{"formula": "Sb2Te3", "sg": "No. 12", "lab value": "Sb2Te3 (R-3m): volume = 31.97 Å³/atom (302 K, diffraction)", "xc": "r²SCAN+D4", "volume [Å³ per atom]": 34}